We ran DFT-LDA on K2CsAt3 (space group P-3m1) (remark: doubtful: it includes the strain energy of another functional's geometry) and found that its formation energy from the elements is -1.51 eV per atom.
We ran rev-vdW-DF2 on ReVW2Te8 (space group Imm2) and found that its average volume per atom is 25.2 Å3/atom.
When the Ru_Ta defect (site 4 of 4) in Ta6BaO16 (space group Amm2) (16.7% Ru) is calculated with DFT (PBEsol) (remark: doubtful: the moment doesn't fit the electron count, so bands are partly filled on this k-mesh), the calculated E_gap (HOMO-LUMO) is 0.000 eV.
We ran DFT (PBEsol) on the (110) surface of NpCl4 (space group I41/amd) (17.4 Å film) and found that its surface energy σ is 0.14 J m-2.
When CsPbTlBr6 (space group P312) is calculated with PBEsol+D3(BJ), the m_e* is 1.56 m_0.
We ran HSE06 hybrid DFT on the (100) surface of FeAsO4 (space group Pmn21) (11.6 Å film) (remark: not the ground state) and found that its maximum site-projected spin moment is 4.264 Bohr magnetons.
We ran HSEsol on the (11-20) surface of Mg4SeTe3 (space group R3m) (4.5 Å film) and found that its EA is 2.91 eV.
We ran DFT (PBEsol) on a neutral Ni vacancy in CoNi (space group P-3m1) (36-atom cell) and found that its N(E) within ~0.4 eV of E_F is 1.100 states/eV per atom, its degree of spin polarisation around E_F is -62.20 % and its maximum site-projected spin moment is 1.704 Bohr magnetons.
When ZnO (space group Pbca) is calculated with r2SCAN+D4, the average volume per atom is 12.3 Å3/atom. In experiments on ZnO (P63mc), the volume is 11.90 Å³/atom (293 K, diffraction).
When the (110) surface of half-Heusler RhThSb (4.7 Å film) is calculated with HSEsol, the calculated minimum direct energy gap is 1.110 eV.
We ran DFT-LDA on Fe (space group Fm-3m) (remark: doubtful) and found that its N(E) within ~0.2 eV of E_F is 1.603 states/eV per atom, its average Fermi velocity is 3.775 10⁵ m/s and its maximum site-projected spin moment is 0.000 Bohr magnetons. In experiments on Fe (γ (fcc), Fm-3m), the ordered moment is 0.7 μB (for Fe, approximate, metastable γ-Fe at low temperature).
When the neutral Ti_i defect in Ti2PbCaO6 (space group Amm2) (40-atom cell) is calculated with HSE06 hybrid DFT (remark: doubtful), the net spin magnetization integrated over the cell is 0.000 Bohr magnetons.
We ran EAM (force field) on MoWTa2 (space group P4mm) and found that its average volume per atom is 16.8 Å3/atom.
When SnPt4Zr4GeSi2 (space group Pm) is calculated with DFT (PBEsol), the compression modulus is 160 GPa.
When Al2Rh3Fe (space group P4/mmm) is calculated with N12 (remark: doubtful: it includes the strain energy of another functional's geometry), the formation energy from the elements is -0.71 eV per atom.
We ran DFT (PBEsol) on the (110) surface of Ca5Pd4Ag (space group P4/mmm) (9.9 Å film) and found that its vacuum work function is 3.00 eV.
We ran rev-vdW-DF2 on a (001) film of Ti5O2 (about 8 Å thick, with V for the outermost Ti) and found that its N(E) within ~0.2 eV of E_F is 0.845 states/eV per atom.
We ran HSE06 hybrid DFT on the Au_Cu defect in Cu4Ni4Sr3 (space group I-42m) (1 in 12) (remark: doubtful: it includes the strain energy of another functional's geometry) and found that its substitutional energy is -0.87 eV.
When Zn2GeSiAs4 (space group I-4) is calculated with PBEsol+D3(BJ), the formation energy from the elements is -0.10 eV per atom.
We ran r2SCAN+D3(BJ) on the neutral V_Se defect in a sheet of Mo2SSeTe2 (36-atom cell) (remark: doubtful) and found that its EA is 4.39 eV.
We ran r2SCAN+rVV10 on the (010) surface of AlGa2InO6 (space group C2/c) (9.0 Å film) and found that its E_vac − E_VBM is 6.92 eV.
When the (010) surface of Co4Pt3Ni (space group Immm) (9.3 Å film) is calculated with r2SCAN meta-GGA, the calculated band gap is 0.00 eV.
When the (11-20) surface of Ta2Mo2CN (space group P-3m1) (9.3 Å film) is calculated with HSE03+SOC (remark: doubtful: it includes the strain energy of another functional's geometry), the surface energy σ is 2.89 J m-2.
We ran r2SCAN meta-GGA on Mo substituting for Sn in Ta3Sn (space group Pm-3n) (1 in 8) and found that its a is 5.282 Å, its mean dopant-site bond length (CN = 12) is 2.905 Å and its relative change in volume per atom is -0.675 %.
When a neutral Ge vacancy (site 2 of 2) in Zr2Ge (space group P31m) (27-atom cell) is calculated with r2SCAN+rVV10, the N(E) within ~0.4 eV of E_F is 0.695 states/eV per atom.
When Pd3Ca2Si (space group R-3m) is calculated with MACE-MPA-0 (machine-learned potential), the compression modulus is 96 GPa.
We ran TM on WTiSi (space group Pnma) and found that its N(E) within ~0.4 eV of E_F is 0.467 states/eV per atom.
We ran HSE06 hybrid DFT on ZnSr4 (space group I4/mmm) and found that its calculated band gap is 0.00 eV.
When a neutral Cu vacancy in CaCuSb (space group P63/mmc) (24-atom cell) is calculated with MVS, the N(E) within ~0.4 eV of E_F is 0.147 states/eV per atom.
When ZrCs2Cl4Br2 (space group C2/m) is calculated with HSEsol, the calculated band gap is 4.45 eV.
When the (110) surface of AlCoIrMg (space group F-43m) (8.4 Å film) is calculated with r2SCAN meta-GGA (remark: doubtful: it includes the strain energy of another functional's geometry), the surface energy σ is 1.78 J m-2.
We ran r2SCAN+rVV10 on Sn substituting for Si (site 6 of 6) in Si2CGe (space group Pmm2) (1 in 24) and found that its substitutional energy is 1.35 eV.